## chalcostibite CuSbS2 (Pnma)
HSEsol results
calculated band gap: 1.55 eV
experimental value: optical gap = 1.4 eV (taken as an indirect edge, at an unstated temperature, by diffuse reflectance, on a powder)

## trigonal KNaSeF6 (P312)
r²SCAN+rVV10 results
calculated band gap: 4.80 eV

## triclinic potassium barium platinum fluoride KBaPtF7 (P1)
GW (G0W0@HSE06) results
calculated band gap: 7.57 eV

## Ca2AuO2Br (R-3m)
HSE06 results
calculated band gap: 4.07 eV

## orthorhombic Cs2AuO2I (Cmcm)
HSE06 results
calculated band gap: 3.30 eV

## La2Co2Te (P63/mmc)
r2SCAN results
calculated band gap: 0.00 eV

## antifluorite rubidium telluride
an optimally tuned hybrid with spin-orbit coupling results
calculated band gap: 3.81 eV
experimental value: Rb2Te (phase not stated): band gap = 3.3 eV

## monoclinic rubidium hydroxide (P21/m)
r²SCAN+rVV10 results
calculated band gap: 3.94 eV